| Formula | Symmetry | Case | Functional | Remark | Result | lab value |
|---|---|---|---|---|---|---|
| orthorhombic ordered Sn0.5Ge0.5Se | #74 | - | r2SCAN | - | relative energy E_rel (reference: R-3m ordering) 13.00 meV/atom | - |
| monoclinic Ag4Ba2BiCa2Sb3 | #8 | - | PET-MAD-S 1.6 (machine-learned potential) | - | modulus of rigidity (Hill average) 25.88 GPa; Hill Young's modulus E_H 64.62 GPa; Poisson's ratio from the Hill-averaged bulk and shear moduli 0.249; v_L (polycrystal) 3.446 km s⁻¹; transverse elastic wave velocity in the polycrystal 1.992 km s⁻¹; θ_D^el 214.6 K | - |
| orthorhombic intermetallic Mn3Co2PtNi2 | #42 | -1.2% biaxial strain in the (001) plane | PBEsol | doubtful | mean atomic volume 11.3 Å^3/atom | - |
| hexagonal neptunium nitride | #186 | - | PET-OMat-S (machine-learned potential) | - | modulus of rigidity (Hill average) 45.04 GPa; Hill Young's modulus E_H 120.2 GPa; energy difference ΔE vs. the rock salt (B1) structure 262.3 meV/atom; Poisson's ratio from the Hill-averaged bulk and shear moduli 0.335; v_L (polycrystal) 3.983 km s⁻¹; transverse elastic wave velocity in the polycrystal 1.986 km s⁻¹ | - |
| cubic Ti6Zn2C (titanium zinc carbide) | #225 | - | MACE-MPA-0 (machine-learned potential) | - | v_L (polycrystal) 5.800 km s⁻¹; transverse elastic wave velocity in the polycrystal 2.989 km s⁻¹; θ_D^el 403.7 K | - |
| hexagonal titanium(II) sulfide | #187 | +1.6% biaxial strain in the (11-20) plane | HSE06 | - | density of electronic states g(E) within roughly 0.2 eV on either side of the Fermi level 0.093 states/eV per atom | - |
| monoclinic C4Se6 | #14 | - | rVV10 | - | average distance from the Se site to its first coordination shell 1.893 Å | - |
| tetragonal YCo2Si2 (yttrium cobalt silicide) | #139 | at 20 GPa | vdW-DF-C09 | - | mean atomic volume 13.0 Å^3/atom | - |
| Ba2GaTe4 | P21/m | - | PET-OMAD-S (machine-learned potential) | - | modulus of rigidity (Hill average) 11.31 GPa; Hill Young's modulus E_H 29.51 GPa; Poisson's ratio from the Hill-averaged bulk and shear moduli 0.304; v_L (polycrystal) 2.650 km s⁻¹; transverse elastic wave velocity in the polycrystal 1.405 km s⁻¹; θ_D^el 142.4 K | - |
| Ti6Co5Ir | Immm | +1% uniaxial strain along [010] | PBEsol | - | maximum first-shell bond length around iridium 2.997 Å; average transverse strain -0.380 % | - |
| orthorhombic InLaOSe2 | #39 | - | TM | doubtful: it includes the strain energy of another functional's geometry | formation energy -1.90 eV/atom | - |
| tetragonal intermetallic LaAgIn5 | #123 | - | HSE06 | - | density of electronic states g(E) within roughly 0.2 eV on either side of the Fermi level 0.344 states/eV per atom; modulus of rigidity (Hill average) 22.45 GPa; Hill Young's modulus E_H 59.06 GPa; elastic tensor component C11 92.95 GPa; elastic tensor component C12 22.66 GPa; elastic tensor component C13 40.06 GPa | - |
| monoclinic AsBi3Sb2Y6 | #5 | - | TASK | - | density of electronic states g(E) within roughly 0.4 eV on either side of the Fermi level 0.074 states/eV per atom | - |
| C8H9NSe | P-1 | - | r2SCAN | - | computed E_gap 2.25 eV | - |
| hexagonal Ge4N2PbZn | #187 | - | PET-OMat-S (machine-learned potential) | doubtful: it includes the strain energy of another functional's geometry | formation energy 0.35 eV/atom | - |
| orthorhombic AsCa4Cs4PSb2 | #40 | - | PET-OMat-S+D3(BJ) (machine-learned potential) | - | mean atomic volume 38.5 Å^3/atom | - |
| tetragonal intermetallic Pt4CuZn3 | #139 | +1.5% biaxial strain in the (110) plane | SOGGA | - | density of electronic states g(E) within roughly 0.2 eV on either side of the Fermi level 0.288 states/eV per atom | - |
| orthorhombic Tl2Mn3Se4 (thallium manganese selenide) | #69 | - | r2SCAN | not the ground state | largest on-site spin moment 3.278 Bohr magnetons | - |
| cubic intermetallic MgTiNi4 | #216 | - | PBEsol | - | bulk modulus 174 GPa | - |
| orthorhombic Nb2MoO8 (niobium molybdenum oxide) | #35 | +2% biaxial strain in the (001) plane | r2SCAN | - | mean atomic volume 14.4 Å^3/atom | - |
| La2SbTe | Cmme | - | r2SCAN | - | θ_D^el 222.8 K | - |
| CO2 | P42/mnm | - | rVV10 | doubtful: two programs disagree under rVV10 | mean atomic volume 14.0 Å^3/atom | CO2 (Pa-3): volume 14.82 Å³/atom (150 K, diffraction) |
| trigonal Hf4S6Se4Zr | #156 | at 0.5 GPa | r2SCAN+D3(BJ) | - | computed E_gap 0.84 eV | - |
| orthorhombic Mo3S6Se2W | #44 | - | HSE06 | - | computed E_g^dir 1.482 eV | - |
| orthorhombic Mg2CuGaSe4 (magnesium copper gallium selenide) | #39 | - | HSE06 | - | mean atomic volume 24.4 Å^3/atom | - |
| tetragonal intermetallic Lu2IrCo | #123 | at 5 GPa | PBEsol | doubtful: the k-mesh, or the interpolation on it, may be too coarse | density of electronic states g(E) within roughly 0.2 eV on either side of the Fermi level 0.403 states/eV per atom | - |
| orthorhombic intermetallic Ti2Nb2NiAl7 | #44 | - | TASK | - | density of electronic states g(E) within roughly 0.4 eV on either side of the Fermi level 0.478 states/eV per atom | - |
| hexagonal Y6CoBiSb (yttrium cobalt bismuth antimonide) | #174 | +3% biaxial strain in the (10-10) plane | LDA | doubtful: the average over energy may be far from the value at the Fermi level itself, and can even change the other way | density of electronic states g(E) within roughly 0.2 eV on either side of the Fermi level 1.317 states/eV per atom | - |
| trigonal MgPbZnSe3 (magnesium lead zinc selenide) | #156 | - | HSE06 | - | computed E_g^dir 1.587 eV | - |
| hexagonal cadmium selenide | #194 | - | PBEsol | - | mean atomic volume 22.5 Å^3/atom | CdSe (P63mc): volume 28.05 Å³/atom (diffraction) |
| ScNiLiAl | F-43m | - | MACE-MPA-0 (machine-learned potential) | - | modulus of rigidity (Hill average) 57.08 GPa; Hill Young's modulus E_H 138.8 GPa; elastic tensor component C11 141.7 GPa; elastic tensor component C12 51.13 GPa; elastic tensor component C44 66.67 GPa; Poisson's ratio from the Hill-averaged bulk and shear moduli 0.215 | - |
| orthorhombic ordered Na0.75Li0.25S | #38 | - | PBEsol | doubtful | electron effective mass 0.68 mₑ | - |